hexagonal NbMoS₂Se₂ [P6̄m2] was studied in LDA (remark: doubtful), where its DOS within ~0.4 eV of EF equals 0.412 states/eV per atom.
orthorhombic In₂B (001) [Pnnm] (d_slab = 9.5 Å) was studied in PBE+D4, where its work function equals 4.12 eV.
A neutral S-on-Li antisite (S_Li) in trigonal lithium aluminum disulfide (LiAlS₂) [P3m1] (36-atom simulation cell) was studied in HSEsol, where its calculated width of the largest electronic gap close to EF equals 1.737 eV, its calculated occupied-unoccupied gap equals 0.000 eV, its total spin moment ms of the cell equals 1 Bohr magnetons and its maximum local spin moment equals 0.033 Bohr magnetons.
rhombohedral lutetium orthoaluminate (LuAlO₃) [R32] was studied in LDA, where its E_f equals -3.55 eV atom⁻¹.
Within r²SCAN, hexagonal CoAg [P6̄m2] is found to have a net spin moment of 0.88 μ_B/atom.
monoclinic WMoSi₄ (100) [C2/m] (d_slab = 3.9 Å) was studied in PBE, where its specific surface energy equals 2.33 J m⁻².
rhombohedral Pb₂SSe (112̄0) [R3m] (d_slab = 6.3 Å) was studied in LDA, where its ionization potential (IP) equals 4.67 eV.
Within PBEsol, cubic AgInCr₄Se₈ [F4̄3m] is found to have a lattice parameter along the a axis of 10.64 Å.
A (101)-oriented surface of tetragonal bismuth oxyselenide (Bi₂O₂Se) [I4/mmm] (d_slab = 3.7 Å) was studied in r²SCAN (remark: doubtful: it includes the strain energy of another functional's geometry), where its specific surface energy equals 0.39 J m⁻².
Within PBE, La on the Ba site (La_Ba) in rhombohedral BaSrCuO₂Br [R3m] (site fraction 1/4) (remark: doubtful: the moment doesn't fit the electron count, so bands are partly filled on this k-mesh) is found to have a total spin moment ms of the cell of 0.842 Bohr magnetons and a maximum local spin moment of 0.036 Bohr magnetons.
Within PBE, trigonal stannic oxide (SnO₂) [P3₁21] is found to have an ε∞ (isotropic average) of 3.651 and a mean long-wavelength refractive index of 1.911. When SnO2 (rutile, P42/mnm) is measured, the electronic permittivity is 4 and the refractive index is 2 (approximate).
A neutral Sc self-interstitial (Scᵢ) in hexagonal Sc₃In [P6₃/mmc] (24-atom simulation cell) was studied in PBE, where its largest host-atom relaxation distance equals 0.658 Å.
Within PBE, alpha-quartz SiO2 [P3121] is found to have a V/N of 13.0 Å³ per atom. Experiment gives it a volume of 12.58 Å³/atom (diffraction).
Sb on the Te site (Sb_Te) in orthorhombic Cd₃SeTe₂ [Imm2] (doped with 25% antimony) was studied in PBEsol, where its lattice parameter along the a axis equals 4.362 Å, its length of lattice vector b equals 13.54 Å, its lattice constant c equals 6.484 Å, its ⟨d⟩ from the doped site to its 4 NNs equals 2.756 Å and its relative change in mean atomic volume equals -0.656 %.
Al on the Ge site (Al_Ge) (next to 6 Ag and 3 Sc) in trigonal ScAgGe [P31m] (site fraction 1/18) was studied in PBEsol, where its DOS within ~0.4 eV of EF equals 0.275 states/eV per atom.
Within PBE, Mn on the Zn site (Mn_Zn) (site 1 of 3) in trigonal MgZnO₂ [P3m1] (site fraction 1/9) is found to have a lattice parameter along the a axis of 3.303 Å, a lattice constant c of 15.67 Å, a ⟨d⟩ from the doped site to its 4 NNs of 2.051 Å and a relative change in mean atomic volume of 0.492 %.
Within MEAM (force field), cubic Si₅C₃ [P4̄3m] is found to have a mixing energy relative to C and Si in the Fd3̄m structure of 50.33 meV per atom.
cubic MnCoSn₂ [Fm3̄m] was studied in LDA (remark: not the ground state), where its DOS within ~0.4 eV of EF equals 1.312 states/eV per atom, its spin polarization near the Fermi level equals -28.47 % and its maximum local spin moment equals 2.172 Bohr magnetons.
Within PBE+D3(BJ), TlGaSeTe [P63mc] is found to have a V/N of 29.9 Å³ per atom.
Within r2SCAN+SOC, tetragonal LaPtGe [I4₁md] is found to have a DOS within ~0.2 eV of EF of 0.545 states/eV per atom.
Within PBEsol, PdPt3Ge2Si2 [Pm] is found to have a DOS within ~0.4 eV of EF of 0.271 states/eV per atom.
Within SCAN, monoclinic Al₆P₂As₃Sb [Cm] (remark: doubtful) is found to have a me* of 0.32 mₑ.
Within PBE+D3, the (0001) surface of InGaO3 [R-3] (14.1 Å film) is found to have an electron affinity (EA) of 4.53 eV.
monoclinic CsInTe₃ (010) [P2₁/c] (d_slab = 19.9 Å) was studied in PBEsol, where its ⟨dNN⟩ equals 2.995 Å, its distance between the top and bottom atomic planes of the slab equals 18.14 Å and its shortest interatomic distance equals 2.767 Å.
Within PBE, anti-CdI2-type dititanium monoxide (112̄0) (d_slab = 6.0 Å) is found to have a work function of 3.16 eV.
Within r2SCAN+D3(BJ)-ATM, O on the N site (O_N) (site 1 of 2) in monoclinic HfZr₂N₃ [C2/m] (doped with 5.56% oxygen) is found to have a DOS within ~0.4 eV of EF of 0.315 states/eV per atom.
Within PBEsol, the (11-20) surface of WC-type NbN [P-6m2] (5.9 Å film) is found to have a DOS within ~0.2 eV of EF of 0.605 states/eV per atom.
Within PET-OMat-S (machine-learned potential), Cl on the S site (Cl_S) (next to 4 Zn) in trigonal MgZnSSe [P3m1] (site fraction 1/12) is found to have a substitution energy of 0.32 eV.
tetragonal HfNi₂GaAs [I4mm] was studied in MACE-MPA-0 (machine-learned potential), where its bulk elastic modulus equals 151 GPa.
Within r2SCAN+rVV10, a two-dimensional (2D) nanosheet of hexagonal boron nitride (BN) [P6̄m2] (N = 2 layers) is found to have a cleaving energy of 0.40 J m⁻².
Hg on the Ga site (Hg_Ga) (site 2 of 4) in trigonal Ga₄B₂P₅Sb [P3m1] (site fraction 1/16) was studied in r²SCAN (remark: doubtful: it includes the strain energy of another functional's geometry), where its substitution energy equals 1.91 eV.
Within LDA, a sheet of Sc2Te3 [R-3m] (3 layers) is found to have an electron affinity (EA) of 5.16 eV.